Calculated properties

Within MACE-MPA-0 (machine-learned potential), Se4SiY5 (I4/m, tetragonal) is found to have an E_f of -1.66 eV atom⁻¹.
Within DFT-r2SCAN, Fe4N3 (I4/mmm) (spins alternating (110) planes) is found to have a calculated VBM–CBM gap of 0.00 eV.
As measured, unstrained AgPt3 (Pm-3m) has a volume of 14.83 Å³/atom (diffraction). Within DFT-PBEsol, L12 AgPt3 (+1.5% uniaxial strain along [111]) is found to have an atomic volume of 15.4 Å³ per atom.
chalcostibite copper antimony disulfide (at 3 GPa) was studied in DFT-r2SCAN, where its orientationally averaged effective hole mass (harmonic average) equals 3.240 m_0.
ordered InP0.5As0.5 (Pm, monoclinic) (+2.4% biaxial strain in the (001) plane) was studied in GFN1-xTB (tight binding), where its total energy per atom referenced to zero strain equals 9.215 meV atom⁻¹ and its avg. in-plane stress (+ = tension) equals 2.269 GPa.
Within DFT-HSE06, Ru3Ta8Zn (P4/mmm, tetragonal) (at 8 GPa) is found to have a calculated VBM–CBM gap of 0.00 eV.
Within DFT-r2SCAN, ordered Zr0.5Ti0.5N (C2/m, monoclinic) (-1.5% uniaxial strain along [100]) is found to have an atomic volume of 10.8 Å³ per atom.
Within SOGGA, Co2PdPt (Pmmm, orthorhombic) is found to have a magnetic moment per atom of 1.10 μ_B/atom.
Co6TaTi (Pmm2, orthorhombic) (-1% biaxial strain in the (001) plane) was studied in DFT-r2SCAN (remark: doubtful), where its magnetic moment per atom equals 0.87 μ_B/atom.
Ni2CuSn (Fm-3m) (+3% uniaxial strain along [110], other dimensions held) was studied in r2SCAN+SOC, where its electronic DOS in a window of about ±0.2 eV centered on the Fermi energy equals 0.544 states/eV per atom, its avg. Fermi velocity v_F equals 6.179 10⁵ m/s, its total energy per atom referenced to zero strain equals 8.983 meV atom⁻¹ and its uniaxial stress σ (positive in tension) equals 7.166 GPa.
NaC2N3 (Pnma) (on the lattice of AgC2N3) was studied in DFT-PBEsol, where its orientationally averaged effective hole mass (harmonic average) equals 2.970 m_0.
Within revM06, F6InVZn (P312, trigonal) (no spin) is found to have a calculated VBM–CBM gap of 5.04 eV.